rock-salt CsF, +2% biaxial strain in the (001) plane by PBEsol+D3 => volume 26.6 Å³ per atom [expt.: unstrained CsF (Fm-3m): volume = 27.11 Å³/atom (diffraction)]
Ca2NCl [R-3m], -2% uniaxial strain along [0001] by HSE06@PBE => calculated band gap 3.63 eV
AuGaPAs [Pmm2] by GGA-PBEsol (remark: without LO-TO splitting) => highest zone-center phonon frequency 357 cm⁻¹
GeSSe [P3m1] by GGA-PBEsol (remark: doubtful: it includes the strain energy of another functional's geometry) => formation energy -0.20 eV per atom
TiSn2Te6 [P-3m1] by optB88-vdW => volume 32.2 Å³ per atom
Ba2YBiO6 [P4/mmm] by LDA (remark: doubtful: it includes the strain energy of another functional's geometry) => formation energy -2.78 eV per atom
Pb2ZrTiO6 [Pmm2] by GGA-PBEsol (remark: doubtful: the cell's symmetry or starting geometry may have kept it from a lower structure) => lattice constant a 4.012 Å, lattice constant b 7.941 Å, lattice constant c 4.264 Å, shortest distance from Ti to its first shell of neighbours 1.764 Å, longest distance from Ti to its first shell of neighbours 2.038 Å
Si8C7Ge [Pm], +1% biaxial strain in the (001) plane by r²SCAN => density of states within about 0.4 eV of the Fermi level 0.072 states/eV per atom
Ag2CoAl [P3m1] by GGA-PBEsol (remark: doubtful) => largest spin moment on one atom 1.128 μB
Cd5HgTe6 [P3m1] by PET-OMat-S (machine-learned potential) => formation energy -0.41 eV per atom
ZnO, -1.5% biaxial strain in the (0001) plane by GGA-PBEsol => strain normal to the (0001) plane 1.510 %
TiSi7C8 [P3m1], -4.5% biaxial strain in the (0001) plane by PBE0 => calculated band gap 1.71 eV
Ga5BN6 [R3] by GGA-PBEsol => mean electron effective mass 0.23 electron masses
NiAs-type SnCu [P63/mmc] by MACE-MPA-0 (machine-learned potential) => lowest optical phonon at the zone centre (negative if imaginary) 93.48 cm⁻¹
SrCdSbF [P4/nmm] by HSE06@PBE => calculated band gap 1.36 eV
InAl3N4 [Cm], -3% uniaxial strain along [010] by HSE06@PBE => calculated band gap 3.34 eV
CaF2 [Fm-3m] by GGA-PBEsol => volume 13.4 Å³ per atom [expt.: volume = 13.58 Å³/atom (diffraction)]
AgAlS2 [P3m1], +2% uniaxial strain along [1-100] by PBE+D3(BJ) => mean electron effective mass 0.19 electron masses
cubic perovskite KTaO3 by GGA-PBE (remark: without LO-TO splitting) => highest zone-center phonon frequency 506 cm⁻¹ [expt.: highest zone-centre phonon = 546 cm⁻¹ (single crystal, 300 K, hyper-Raman scattering)]
RbScCoF6 [Imma] by PBE+U => largest spin moment on one atom 2.790 μB
Zr2N2O [Pnma] by r²SCAN (remark: doubtful: it includes the strain energy of another functional's geometry) => energy relative to the Pm structure -27.83 meV/atom
BaVS3 [P63/mmc], +1.5% shear strain between [0001] and [1-100] by optB88-vdW => density of states within about 0.2 eV of the Fermi level 0.709 states/eV per atom, spin polarisation near the Fermi level 81.30 %, largest spin moment on one atom 0.753 μB
RbHg2AsSe [I-4m2] by GGA-PBE (remark: without LO-TO splitting) => highest zone-center phonon frequency 168 cm⁻¹
Fe4Co3Ni [Cmmm], -1.5% biaxial strain in the (001) plane, other dimensions held by GGA-PBEsol => mean distance to the nearest neighbour 2.391 Å, shortest distance from Fe to its first shell of neighbours 2.385 Å
CrSi [P63/mmc], spins alternating (11-20) planes by GGA-PBE => density of states within about 0.4 eV of the Fermi level 0.826 states/eV per atom, largest spin moment on one atom 1.375 μB, energy relative to the ferromagnetic start 20.32 meV per Cr atom
Li4In3GaSe8 [R3m], -0.5% biaxial strain in the (0001) plane by PBE0@PBE => calculated smallest direct gap 1.644 eV
ordered GaP0.25As0.75 [I-42m] by PET-OMat-S (machine-learned potential) => volume 23.0 Å³ per atom
ordered ZnS0.8Se0.2 [R3m] by GGA-PBE => volume 20.9 Å³ per atom
alpha-Ti [P63/mmc], -2.4% biaxial strain in the (0001) plane by r²SCAN => lowest optical phonon at the zone centre (negative if imaginary) 140.6 cm⁻¹
Ge3Si8C3 [Cm] by GGA-PBE => volume 16.6 Å³ per atom
GaP [R-3m] by LDA => energy relative to the zinc blende structure 125.2 meV/atom
CdHgSSe [R3m], -3% biaxial strain in the (0001) plane by revPBE => lowest optical phonon at the zone centre (negative if imaginary) 20.27 cm⁻¹